## tetragonal AgO₄I (I-42m), (110) surface plane, d_slab = 3.7 Å
PBEsol results
conduction band minimum below the vacuum level: 5.9 eV

## In2SeS (R3m), sheet, 1 layer
PBE+D3(BJ) results
remark: doubtful
conduction band minimum below the vacuum level: 4.6 eV

## WMoSe4 (Pmmn), sheet, 5 layers
rev-vdW-DF2 results
conduction band minimum below the vacuum level: 4.2 eV

## alpha-tin monoselenide, atomically thin sheet, 3 layers thick
HSE06@PBE results
conduction band minimum below the vacuum level: 3.5 eV
measured: SnSe (orthorhombic (GeS-type, Pnma)): electron affinity 4.03 eV ((100) face, photoemission plus optical absorption)